How well do first-principles methods describe HfB12 (Fm-3m)?

### Lattice constant a
| source | value | notes |
|---|---|---|
| r²SCAN | 7.372 Å | calculated |
| GGA-PBEsol | 7.351 Å | calculated |
| measured | 7.377 Å | - |